First-principles data

With DFT-PBEsol, we obtain for FeP in Pnma (cell parameters taken from FeAs) a maximum local spin moment of 1.000 Bohr magnetons. In the lab, unstrained FeP (orthorhombic MnP-type, Pnma) shows an ordered moment of 0.4 μB (for Fe, neutron powder diffraction).
With DFT-PBEsol, we obtain for ordered CdS₀.₄Se₀.₂Te₀.₄ in R3m (biaxially strained by +2% in the (0001) plane, cell otherwise fixed) an average nearest-neighbor distance of 2.649 Å, a d_min(Cd–first shell) of 2.549 Å and a maximum distance from Cd to its first-shell neighbors of 2.838 Å.
With DFT-r2SCAN, we obtain for TiCo2Bi in Fm-3m (remark: doubtful: the cell is unstable against strain in DFT) a polycrystalline longitudinal elastic wave velocity vl of 4.538 km/s, a shear sound speed (polycrystalline) of 2.326 km/s and a Debye temperature from elastic constants of 314.2 K.
Calculations on SnSi2Ge3 in I-4m2 (+3% biaxial strain in the (001) plane, other dimensions held) with DFT-HSE06 yield a calculated minimum direct band gap of 0.627 eV.
Calculations on a nanosheet of MnFeTe₂ (uniaxial strain of -2% in the sheet plane, transverse to the shortest primitive vector) with DFT-PBEsol yield a DOS within ~0.2 eV of EF of 0.604 states/eV per atom, an electron spin polarization in an energy window around EF of 50.44 %, a maximum local spin moment of 2.085 Bohr magnetons, an energy relative to the unstrained structure of 0.189 meV per atom and an in-plane uniaxial stress (+ tensile, − compressive) of -0.071 N/m.
Calculations on Ba₂LaTaO₆ in R3̄ with HSE06@PBE yield a calculated minimum direct band gap of 5.668 eV.
Calculations on Cd₅HgSe₂Te₄ in P3m1 with DFT-HSE06 yield a calculated minimum direct band gap of 0.602 eV.
Calculations on HfSi5N8 in I-4 with PET-OMat-S (machine-learned potential) yield a compression modulus of 220 GPa.
Calculations on CuBiC₂O₆ in R3̄ with DFT-PBEsol yield a calculated band gap of 1.1 eV.
With DFT-r2SCAN, we obtain for Bi₃As₅ in R3m (at 1 GPa) a V/N of 27 Å3/atom.
With rVV10, we obtain for Ge₂SnMgO₄ in P4mm (at 3 GPa) a V/N of 15 Å3/atom.
Calculations on CdMn₃Te₄ in P3̄m1 with DFT-r2SCAN yield a maximum local spin moment of 4.221 Bohr magnetons.
With PBE0@PBE, we obtain for Pt₃Ta₂Se₈ in Pbam (biaxially strained by -3% in the (001) plane) a calculated band gap of 1.8 eV.
With DFT-PBE, we obtain for MoTaW₂ in P4/mmm (cell parameters taken from TiTaW₂) a DOS within ~0.2 eV of EF of 0.378 states/eV per atom and a Fermi velocity averaged over the Fermi surface of 7.848 10⁵ m/s.
With DFT-PBE, we obtain for ordered Mg₀.₇₅Zn₀.₂₅O in R3̄m (-1% uniaxial strain parallel to [112̄0]) an energy relative to the unstrained structure of 0.800 meV per atom and a uniaxial stress (tension positive) of -2.625 GPa.
With EAM (force field), we obtain for CoNiCu in I4mm a V/N of 11 Å3/atom.